| formula | symmetry | functional | Tc (aniso. Eliashberg) [K] | experimental value |
|---|---|---|---|---|
| ScNi | Pm-3m, no. 221 | anisotropic Eliashberg theory in PBEsol | 0.0 | - |
| LaB6 | Pm-3m | anisotropic Eliashberg theory in PBEsol | 0.0 | superconducting temperature 0.1 K (powder, high-purity) |
| BaRu2Sb2 | I4/mmm, no. 139 | anisotropic Eliashberg theory in PBEsol | 0.0 | - |
| Ra2Pt | P63mc, no. 186 | anisotropic Eliashberg theory in PBEsol | 0.0 | - |
| LuGa2 | Imma, no. 74 | anisotropic Eliashberg theory in PBEsol | 0.3 | - |
| LuGe3 | Cmcm, no. 63 | anisotropic Eliashberg theory in PBEsol | 1.4 | - |
| LaLuZn2 | Fm-3m, no. 225 | anisotropic Eliashberg theory in PBEsol | 6.5 | - |
| Zr2Cu | I4/mcm, no. 140 | anisotropic Eliashberg theory in PBEsol | 14.8 | Zr2Cu (I4/mmm): superconducting temperature 1 K |
| RhPo2 | Pa-3 | anisotropic Eliashberg theory in PBEsol | 3.2 | - |
| Ti4In2CN | P-3m1, no. 164 | anisotropic Eliashberg theory in PBEsol | 0.2 | - |
| Y2H5 | P4/mmm, no. 123 | anisotropic Eliashberg theory in PBEsol | 0.5 | - |
| Li2PdSi2 | I41/amd, no. 141 | anisotropic Eliashberg theory in PBEsol | 0.7 | - |
| pyrite-type silicon diphosphide | - | anisotropic Eliashberg theory in PBEsol | 0.0 | - |
| AcTc4Ga2 | Cmmm, no. 65 | anisotropic Eliashberg theory in PBEsol | 5.4 | - |
| KHg2Tl2 | I4/mmm | anisotropic Eliashberg theory in PBEsol | 3.8 | - |
| Li4H | Pm-3m | anisotropic Eliashberg theory in PBEsol | 16.0 | - |
| Zr6PdAl | Pm-3, no. 200 | anisotropic Eliashberg theory in PBEsol | 4.8 | - |
| Nb3ReRu2 | P-3m1, no. 164 | anisotropic Eliashberg theory in PBEsol | 23.9 | - |
| LaPdSn | P-62m, no. 189 | anisotropic Eliashberg theory in PBEsol | 0.0 | - |
| Heusler LaCu2In | - | anisotropic Eliashberg theory in PBEsol | 0.6 | - |
| TiSiS | P4/nmm | anisotropic Eliashberg theory in PBEsol | 0.0 | - |
| La2Ni2In | Cmmm | anisotropic Eliashberg theory in PBEsol | 1.2 | La2Ni2In (P4/mbm): superconducting temperature 0.89 K (on a single crystal) |
| MgCdGa | F-43m, no. 216 | anisotropic Eliashberg theory in PBEsol | 0.0 | - |
| Ra2Pd2Ag | Immm, no. 71 | anisotropic Eliashberg theory in PBEsol | 0.0 | - |